Computed values

Q: What does PBEsol+D3(BJ) give for SnO (Pmn21) (remark: doubtful: it relaxed to a cell whose proportions differ from the given one's by over 8%; without LO-TO splitting)?
A: The highest zone-center phonon frequency is 459 cm⁻¹.

Task: estimate the LDA result for ScAl3N4 (Pm-3m) (remark: without LO-TO splitting).
Answer: highest zone-center phonon frequency 730 cm⁻¹

Q: What does PBE give for K2BrI (P4/mmm) ([100], [001] shear strain component = +4.5%)?
A: The energy relative to the unstrained cell is 0.384 meV/atom and the shear stress is 0.074 GPa.

Task: estimate the MS2 result for CoTiCu2 (Pmmm).
Answer: net magnetic moment 0.19 μB per atom

In the lab, Ni6BSi2 (P-62m) shows a volume of 10.38 Å³/atom (diffraction).
Q: What does LDA give for Ni6BSi2 (P-62m)?
A: The volume is 9.7 Å³ per atom.

Q: What does PW91 give for MgCu2-type SrAl2?
A: The formation energy is -0.34 eV per atom.

Task: estimate the PBEsol result for HfZr2O6 (I4/mmm).
Answer: computed band gap 3.28 eV

Task: estimate the WC result for ZrMg (Pm-3m) (remark: without LO-TO splitting).
Answer: highest zone-center phonon frequency 277 cm⁻¹